Calculated properties

We ran PET-OMAD-S (machine-learned potential) on CdGeAs2 (Amm2) (remark: without LO-TO splitting) and found that its highest zone-center phonon is 265 cm⁻¹. In experiments on CdGeAs2 (I-42d), the highest zone-centre phonon is 273.7 cm⁻¹ (room-temperature micro-Raman).
When V2Ni3Pd3 (Fmmm) is calculated with r2SCAN+rVV10, the magnetic moment is 0.30 μB per atom.
When Cs2ScAlC4O12 (P-1) is calculated with GW (G0W0 from HSE06), the theoretical smallest direct gap is 7.659 eV.
When V2MoO6 (P-31m) ((0001) plane strained biaxially by +3.6%, remaining dimensions unchanged) is calculated with DFT-PBEsol, the density of states within about 0.2 eV of the Fermi level is 0.410 states/eV per atom, the spin polarisation near the Fermi level is 75.93 %, the largest spin moment on one atom is 1.393 μB, the energy relative to the unstrained cell is 41.30 meV/atom and the mean in-plane stress, positive in tension is 17.89 GPa.
We ran SevenNet-0 (machine-learned potential) on UPdGe (P-62m) and found that its bulk modulus is 104 GPa.
When ScSiGe (Cmcm) (at the lattice parameters of ScAlGe) is calculated with hybrid DFT (HSE06), the density of states within about 0.2 eV of the Fermi level is 0.340 states/eV per atom.
We ran PBEsol+DMFT on TiTaMo2O6 (R3) and found that its largest lasting moment of a d shell in the paramagnet is 1.428 μB and its largest instantaneous moment of a d shell is 2.069 μB.
When rhombohedral KNbO3 (R3m) (-1.5% biaxial strain in the (11-20) plane) is calculated with hybrid DFT (HSE06), the volume is 12.7 Å³ per atom. When unstrained KNbO3 (P4mm) is measured, the volume is 12.98 Å³/atom (diffraction).
When CSe2 (P42/mnm) is calculated with r2SCAN+D3(BJ), the volume is 30.7 Å³ per atom.
When V2Cu (Fmmm) ((001) plane strained biaxially by +2.4%, remaining dimensions unchanged) is calculated with DFT (r2SCAN) (remark: doubtful: the k-mesh, or the interpolation on it, may be too coarse), the density of states within about 0.2 eV of the Fermi level is 0.826 states/eV per atom.
When SrCaMg2Zn2Ge4 (C222) is calculated with DFT (r2SCAN), the lattice constant a is 6.162 Å, the lattice constant b is 11.11 Å, the lattice constant c is 6.162 Å, the density is 4.705 g/cm³, the mean distance to the nearest neighbour is 2.739 Å and the shortest distance from Ca to its first shell of neighbours is 3.331 Å.
When TiNb2 (P63/mmc) is calculated with hybrid DFT (HSE06), the density of states within about 0.4 eV of the Fermi level is 1.230 states/eV per atom.